Simulation summary

h-BN (P63/mmc, No. 194), (0001) biaxial strain, ε = -2.4% | GW (G0W0 from PBEsol) | theoretical direct gap Eg,dir 5.373 eV; vs lab value: BN (hexagonal (layered), P63/mmc): smallest direct gap = 6.42 eV (film, 300 K, photocurrent excitation spectroscopy)
4H-SiC | GW (G0W0 from PBE) | theoretical direct gap Eg,dir 4.328 eV; vs lab value: SiC (cubic, F-43m): smallest direct gap = 6.0 eV (300 K)
PbZnSnSe4 (I-4, No. 82), -1% [001] uniaxial strain | HSE06@PBE | theoretical direct gap Eg,dir 1.838 eV
Ga3Sc2AlPN5 (P3) | HSE06 hybrid DFT | theoretical direct gap Eg,dir 3.453 eV
PbSnSbCl (R3m, No. 160), (0001) biaxial strain, ε = -1% | PW91 (remark: doubtful: the gap is so narrow that the bands may be crossed or inverted) | theoretical direct gap Eg,dir 0.457 eV
Hf3TiO8 (P-4m2, No. 115), lattice parameters set to Hf3ZrO8 values | SCAN | theoretical direct gap Eg,dir 2.748 eV
Ge3Si3N8 (R3, No. 146), (0001) biaxial strain, ε = -3% | PBE0@PBE | theoretical direct gap Eg,dir 5.744 eV
beta-Si3N4, initial space group P63/m | HSEsol | theoretical direct gap Eg,dir 5.892 eV; vs lab value: Si3N4 (c (cubic), Fd-3m): band gap = 4.8 eV
Na2TaNbO6 (Amm2, No. 38) | HSE06@PBE | theoretical direct gap Eg,dir 4.391 eV
Sn2AsBr (Pmn21), +2% biaxial strain in the (010) plane | DFT-LDA | theoretical direct gap Eg,dir 0.742 eV
WO3 (Pm-3m, No. 221) | DFT (PBEsol) | theoretical direct gap Eg,dir 1.612 eV; vs lab value: WO3 (P21/c): smallest direct gap = 3.5 eV (direct optical gap, photoelectrochemical)
tetragonal NaNbO3 (P4/mbm), -1% biaxial strain in the (110) plane | HSE06@PBE | theoretical direct gap Eg,dir 3.875 eV; vs lab value: unstrained NaNbO3 (Pbcm): smallest direct gap = 4.45 eV (295 K, spectroscopic ellipsometry)
TiSiO4 (Cmmm, No. 65) | GW (G0W0 from PBE) | theoretical direct gap Eg,dir 2.871 eV
Cd3SSe2 (I-4m2) | PBE0 | theoretical direct gap Eg,dir 2.343 eV
BaSrTi2O6 (Pm) | r2SCANh | theoretical direct gap Eg,dir 3.580 eV; vs lab value: BaSrTi2O6 (alloy, Pm-3m): smallest direct gap = 3.96 eV (film, optical transmittance)
cubic CsSnBr3, +2% [110] uniaxial strain | GW (G0W0 from PBE) | theoretical direct gap Eg,dir 1.362 eV
SrPbLa4O8 (Amm2) | r2SCAN meta-GGA | theoretical direct gap Eg,dir 3.668 eV
KLaHf2O6 (Amm2) | PBE0 | theoretical direct gap Eg,dir 6.132 eV
Ga3AlSb4 (P3m1) | PBE+D3(BJ) | theoretical direct gap Eg,dir 0.168 eV
NaIF2 (R-3m, No. 166) | DFT (PBEsol) | theoretical direct gap Eg,dir 2.725 eV
rutile TiO2 | PBEsol0 | theoretical direct gap Eg,dir 4.120 eV; vs lab value: smallest direct gap = 3.2 eV (rutile)
ScBi2AlO6 (R3, No. 146) | r2SCAN meta-GGA | theoretical direct gap Eg,dir 3.419 eV
Mg3Zn2S5 (I4/mmm, No. 139) | r2SCAN meta-GGA | theoretical direct gap Eg,dir 1.865 eV
AlB3P4 (P-43m, No. 215), uniaxial strain ∥ [111]: +1.5%, transverse dimensions constant | GW (G0W0 from PBEsol) | theoretical direct gap Eg,dir 1.461 eV
W2Mo2S7Se (P3m1, No. 156) | PBE+D3(BJ) | theoretical direct gap Eg,dir 1.047 eV
In2PAs (I-42d, No. 122), (100) biaxial strain, ε = +0.8% | HSE06 hybrid DFT | theoretical direct gap Eg,dir 0.634 eV
rock-salt BaO (Fm-3m), at 4 GPa | GW (G0W0 from PBE) | theoretical direct gap Eg,dir 3.118 eV; vs lab value: BaO (NaCl type, Fm-3m) at ambient pressure: smallest direct gap = 3.98 eV (single crystal, 2 K, direct gap at X point)
GeSiN2O (P21, No. 4) | r2SCAN meta-GGA | theoretical direct gap Eg,dir 4.452 eV
KScHf2O6 (P4/mmm) | DFT (PBEsol) | theoretical direct gap Eg,dir 2.124 eV
Sc2Ge2Te5 (P-3m1, No. 164), (11-20) biaxial strain, ε = -0.5% | HSE06 hybrid DFT | theoretical direct gap Eg,dir 1.065 eV
InGaPAs (P3m1, No. 156), (0001) biaxial strain, ε = +3% | PBE0 | theoretical direct gap Eg,dir 1.034 eV
AlBN2 (P3m1, No. 156) | GW (G0W0 from LDA) | theoretical direct gap Eg,dir 6.548 eV